Calculated properties

D019 MoIr3 / HISS / atomic volume 14 Å^3/atom [measured: volume = 14.29 Å³/atom (diffraction)]
Al2ZnGeO6 (space group R3), in the Sc2ZnGeO6 lattice / r2SCAN / wavenumber of the lowest-lying optical phonon at the Brillouin zone centre (negative if imaginary) 48.06 cm^-1
Mg2CdN2 (space group C2/m) / HSE06 / enthalpy of formation -0.3 eV atom⁻¹
Al7P3As4 (space group R3m) / HSE06 / calculated minimum direct energy gap 2.868 eV / orientationally averaged effective hole mass (harmonic average) 0.380 mₑ